{"compound": "YInN2", "space_group": "R-3m", "method": "PBEsol", "remark": "without LO-TO splitting", "highest zone-center phonon [cm⁻¹]": 544}
{"compound": "CoLiOSe", "space_group": "R3m, #160", "system": "P = 4.5 GPa", "method": "PET-OMat-S (machine-learned potential)", "remark": "without LO-TO splitting", "highest zone-center phonon [cm⁻¹]": 417}
{"compound": "NbRuSr2O6", "space_group": "P4/mmm, #123", "method": "MACE-MPA-0 (machine-learned potential)", "remark": "without LO-TO splitting", "highest zone-center phonon [cm⁻¹]": 586}
{"compound": "AlGa2PAs2", "space_group": "P3m1, #156", "system": "+1% (0001) biaxial strain", "method": "PBE", "remark": "without LO-TO splitting", "highest zone-center phonon [cm⁻¹]": 412}
{"compound": "IrWO4", "space_group": "P-421m, #113", "method": "PET-OMat-S (machine-learned potential)", "remark": "without LO-TO splitting", "highest zone-center phonon [cm⁻¹]": 705}
{"compound": "Ti3VB4", "space_group": "Pm", "method": "PBE", "remark": "without LO-TO splitting", "highest zone-center phonon [cm⁻¹]": 786}
{"compound": "MgCdSTe", "space_group": "R3m, #160", "system": "+3% (10-10) biaxial strain, out-of-plane dimension fixed", "method": "PBE", "remark": "without LO-TO splitting", "highest zone-center phonon [cm⁻¹]": 235}
{"compound": "Sn3ZrS8", "space_group": "R-3m, #166", "method": "PBEsol", "remark": "without LO-TO splitting", "highest zone-center phonon [cm⁻¹]": 326}
{"compound": "TiCa2GeP4", "space_group": "I-4, #82", "method": "PET-OMAD-S (machine-learned potential)", "remark": "without LO-TO splitting", "highest zone-center phonon [cm⁻¹]": 401}
{"compound": "GeSi3C3Sn", "space_group": "P3m1, #156", "method": "GFN1-xTB (tight binding)", "remark": "without LO-TO splitting", "highest zone-center phonon [cm⁻¹]": 806}
{"compound": "InAu2Sb", "space_group": "P21/m, #11", "method": "PET-OMat-S (machine-learned potential)", "remark": "without LO-TO splitting", "highest zone-center phonon [cm⁻¹]": 134}
{"compound": "TeSe3", "space_group": "P4/mmm, #123", "system": "uniaxial strain ∥ [001]: +1.6%, transverse dimensions constant", "method": "LDA", "remark": "without LO-TO splitting", "highest zone-center phonon [cm⁻¹]": 172}
{"compound": "MgSiN2", "space_group": "P3m1, #156", "lab value": "MgSiN2 (wurtzite-derived orthorhombic, Pna21): highest zone-centre phonon = 1026 cm⁻¹ (powder, Raman)", "method": "MACE-MPA-0 (machine-learned potential)", "remark": "without LO-TO splitting", "highest zone-center phonon [cm⁻¹]": 1022}
{"compound": "HfCl4", "space_group": "P2/c, #13", "method": "PBE+D3(BJ)", "remark": "without LO-TO splitting", "highest zone-center phonon [cm⁻¹]": 385}
{"compound": "anatase TiO2", "system": "+3% (001) biaxial strain", "lab value": "unstrained TiO2 (anatase, I41/amd): highest zone-centre phonon = 639 cm⁻¹ (powder, Raman)", "method": "PBE", "remark": "without LO-TO splitting", "highest zone-center phonon [cm⁻¹]": 540}
{"compound": "PbInNa2", "space_group": "F-43m, #216", "method": "SevenNet-l3i5 (machine-learned potential)", "remark": "without LO-TO splitting", "highest zone-center phonon [cm⁻¹]": 132}
{"compound": "niccolite (NiAs)", "method": "PET-OMAD-S (machine-learned potential)", "remark": "without LO-TO splitting", "highest zone-center phonon [cm⁻¹]": 295}
{"compound": "L10 GaTi", "space_group": "P4/mmm, #123", "system": "-1.2% uniaxial deformation along [001]", "method": "PBEsol", "remark": "without LO-TO splitting", "highest zone-center phonon [cm⁻¹]": 276}
{"compound": "VF2", "space_group": "P42/mnm, #136", "method": "MACE-MPA-0 (machine-learned potential)", "remark": "without LO-TO splitting", "highest zone-center phonon [cm⁻¹]": 424}
{"compound": "InGaAlP3", "space_group": "P3m1", "method": "GFN1-xTB (tight binding)", "remark": "without LO-TO splitting", "highest zone-center phonon [cm⁻¹]": 392}
{"compound": "LiPbN", "space_group": "P42/mmc", "system": "at 3 GPa", "method": "PBE", "remark": "without LO-TO splitting", "highest zone-center phonon [cm⁻¹]": 781}
{"compound": "HgZnTe2", "space_group": "P-4m2", "system": "-0.75% uniaxial strain along [110]", "method": "PET-OMat-S+D3(BJ) (machine-learned potential)", "remark": "without LO-TO splitting", "highest zone-center phonon [cm⁻¹]": 175}
{"compound": "AlInAs2", "space_group": "P-3m1, #164", "system": "in the unit cell of GaAlAs2", "method": "MACE-MPA-0 (machine-learned potential)", "remark": "without LO-TO splitting", "highest zone-center phonon [cm⁻¹]": 275}
{"compound": "As2Se3", "space_group": "C2/m", "method": "r2SCAN+rVV10", "remark": "without LO-TO splitting", "highest zone-center phonon [cm⁻¹]": 251}
{"compound": "rutile SnO2", "space_group": "P42/mnm, #136", "system": "-3% uniaxial deformation along [001]", "lab value": "unstrained SnO2 (rutile, P42/mnm): highest zone-centre phonon = 782 cm⁻¹ (single crystal, B2g)", "method": "SevenNet-0 (machine-learned potential)", "remark": "without LO-TO splitting", "highest zone-center phonon [cm⁻¹]": 709}
{"compound": "SnZrMg2O6", "space_group": "P4/mmm, #123", "method": "LDA", "remark": "without LO-TO splitting", "highest zone-center phonon [cm⁻¹]": 902}
{"compound": "GaAl5P6", "space_group": "P31m, #157", "system": "+1.6% (0001) biaxial strain", "method": "GFN1-xTB (tight binding)", "remark": "without LO-TO splitting", "highest zone-center phonon [cm⁻¹]": 366}
{"compound": "PbTi2SiO6", "space_group": "P4mm", "method": "PBEsol", "remark": "without LO-TO splitting", "highest zone-center phonon [cm⁻¹]": 830}
{"compound": "rock salt LiCl", "system": "+4.5% (110) biaxial strain", "lab value": "LiCl (Fm-3m): highest zone-centre phonon = 201 cm⁻¹ (film, far-infrared transmission)", "method": "LDA", "remark": "without LO-TO splitting", "highest zone-center phonon [cm⁻¹]": 209}
{"compound": "LuYF6", "space_group": "P2/m, #10", "method": "SevenNet-l3i5 (machine-learned potential)", "remark": "without LO-TO splitting", "highest zone-center phonon [cm⁻¹]": 460}
{"compound": "RuZrPb2O6", "space_group": "P4/mmm, #123", "method": "MACE-MPA-0 (machine-learned potential)", "remark": "without LO-TO splitting", "highest zone-center phonon [cm⁻¹]": 695}
{"compound": "Ni3Co3Ru2", "space_group": "P4mm, #99", "method": "MACE-MPA-0 (machine-learned potential)", "remark": "without LO-TO splitting", "highest zone-center phonon [cm⁻¹]": 208}